DFT results

r2SCAN+U shifted to the HSE06 gap predicts that Ba₂CeReO₆ (space group C2/m) has a calculated onset–gap separation (E_onset − E_gap) of 0.15 eV, a direct-transition absorption onset at α = 10 × 10⁴ cm⁻¹ of 1.58 eV, an α at 589 nm (direct transitions only) of 41 per μm and an ideal solar conversion efficiency of a 0.5 micron thick PV cell without phonon-assisted absorption of 28.0 %.

DFT (r2SCAN) gives ordered Hg₀.₇₅Cd₀.₂₅F₂ (space group Pm-3m) an electron band mass of 0.35 m_0.

r2SCAN+rVV10 shifted to the HSE06 gap predicts that NaB3H8 (space group Pmn21) has a direct-transition absorption onset at α = 1 × 10⁴ cm⁻¹ of 7.18 eV, a calculated onset–gap separation (E_onset − E_gap) of 0.24 eV, a direct-transition absorption onset at α = 10 × 10⁴ cm⁻¹ of 7.60 eV, an α at 589 nm (direct transitions only) of 0.00 per μm and an ideal solar conversion efficiency of a 0.5 micron thick PV cell without phonon-assisted absorption of 0.0 %.

r2SCAN+rVV10 predicts that PrH₂Cl (space group R-3m) has a mh* (ab plane) of 0.18 m_0.

r2SCAN+rVV10 predicts that K₃InNp₂S₆ (space group C2/m) has an In–S nearest-neighbor distance of 2.70 Å, a Np–S nearest-neighbor distance of 2.82 Å and a K–S nearest-neighbor distance of 3.15 Å.

DFT (r2SCAN) predicts that V₂RuIr (space group Immm) has a DOS(EF) (with SOC) of 0.47 per eV per atom and a cohesive energy Ec including the spin-orbit interaction of 5.91 eV atom⁻¹.

DFT (r2SCAN) predicts that SrPdIn₃ (space group I4mm) has a magnitude of e²qQ/h at the Pd site of 27.5 MHz and a maximum palladium nuclear quadrupole resonance (NQR) frequency of 8.26 MHz.

r2SCAN+rVV10 predicts that RaPdCl₅ (space group Immm) has a me* along a of 0.054 m_0, an electron effective mass along the b axis of 2.0 m_0 and a me* along c of 15 m_0.

r2SCAN+U gives AgMn₂Cl₆ (space group P-31m) an electric field gradient Vzz at Cl of -12.2 ×10²¹ V/m², an electric field gradient asymmetry η at the chlorine nucleus of 0.73, a magnitude of e²qQ/h at the Cl site of 24.0 MHz and a maximum chlorine nuclear quadrupole resonance (NQR) frequency of 13.0 MHz.

r2SCAN+rVV10 gives C₁₇H₁₉NO₂ (space group Cc) a number of electrons in occupied 2p states per C atom of 2.8, a barycentre of the filled part of the C 2p band referenced to the valence band edge Ev of -4.87 eV, a number of electrons in occupied 1s states per H atom of 0.7, a barycentre of the filled part of the H 1s band referenced to the valence band edge Ev of -5.61 eV, a number of electrons in occupied 2p states per O atom of 4.6 and a barycentre of the filled part of the O 2p band referenced to the valence band edge Ev of -4.25 eV.

DFT (r2SCAN) predicts that Pu (space group P21/m) has an average volume per atom of 24.4 A^3/atom. Measurements on Pu (Fm-3m) find a volume of 24.89 Å³/atom (diffraction).

DFT (r2SCAN) gives Mg6In12Sn (space group R-3m) a spectral width of the hyperbolic regime of 0.00 eV and an average interband contribution to Im(ε) in the 800–2500 nm range of 90.

DFT (r2SCAN) gives Zr4GaC2S (space group P-6m2) a Zr–C nearest-neighbor distance of 2.31 Å, a Zr–S nearest-neighbor distance of 2.68 Å and a Zr–Ga nearest-neighbor distance of 2.98 Å.

hybrid DFT (HSE06) predicts that C₃₈H₃₄N₆O₂ (space group P-1) has a calculated direct gap Eg^dir of 0.90 eV and a calculated band-gap energy (incl. SOC) of 0.90 eV.

DFT (r2SCAN) predicts that C₁₄H₁₄N₄S₂ (space group P2₁/c) has a r2SCAN band gap before spin-orbit correction of 1.89 eV.

DFT (r2SCAN) gives ZrRh₃In₂ (space group Cmmm) a mean atoms-in-molecules (AIM) charge on Zr of 1.70 e, a mean atoms-in-molecules (AIM) charge on Rh of -0.93 e and a mean atoms-in-molecules (AIM) charge on In of 0.55 e.

DFT (r2SCAN) gives Y₂MgSn (space group P4/mmm) a size of the spin moment per yttrium atom with spin-orbit interaction included of 0.27 Bohr magnetons.

DFT (r2SCAN) gives Sc₆Ni₅Al (space group Cmmm) an optical dielectric constant (real part, 633 nm) of 1.6 and an Im(ε) at 633 nm of 8.7.

DFT (r2SCAN) predicts that Ba₂In₂Ge₂As (space group C2/m) has a Ba 5d projected DOS at the Fermi level (states/eV per Ba atom) of 0.16, an In 5s projected DOS at the Fermi level (states/eV per In atom) of 0.11, an In 5p projected DOS at the Fermi level (states/eV per In atom) of 0.21, a Ge 4s projected DOS at the Fermi level (states/eV per Ge atom) of 0.021, a Ge 4p projected DOS at the Fermi level (states/eV per Ge atom) of 0.26 and an As 4s projected DOS at the Fermi level (states/eV per As atom) of 0.003.

hybrid DFT (HSE06) gives Na3Ce2CrS6 (space group C2/m) a calculated band-gap energy of 2.32 eV.

DFT (r2SCAN) gives ThCu2 (space group P6/mmm) a wavelength at the reflectance minimum of 440 nm and a reflectivity at the dip of 40 %.

DFT (r2SCAN) predicts that KNaEuNbO5 (space group P4/nmm) has a mh* (ab plane) of 3.9 m_0.

DFT (r2SCAN) gives Ti₂RhPtCu₂Al₂ (space group P-4m2) an average Bader volume of Ti of 9.5 Å³, an average Bader volume of Rh of 23.6 Å³, an average Bader volume of Pt of 25.9 Å³, an average Bader volume of Cu of 14.7 Å³ and an average Bader volume of Al of 7.2 Å³.

DFT (r2SCAN) predicts that molybdenum (space group Pm-3n) has an ωp of 4.70 eV, an RMS Fermi velocity of 5.31 ×10⁵ m/s and a ρ0λ product of 12.6 ×10⁻¹⁶ Ω m². Experimentally, Mo (Im-3m) has a plasma energy of 7.5 eV and a product of resistivity and mean free path of 7.7 10⁻¹⁶ Ω m² (film, 295 K, by Fuchs' model, Fuchs-Sondheimer fit of resistivity against thickness).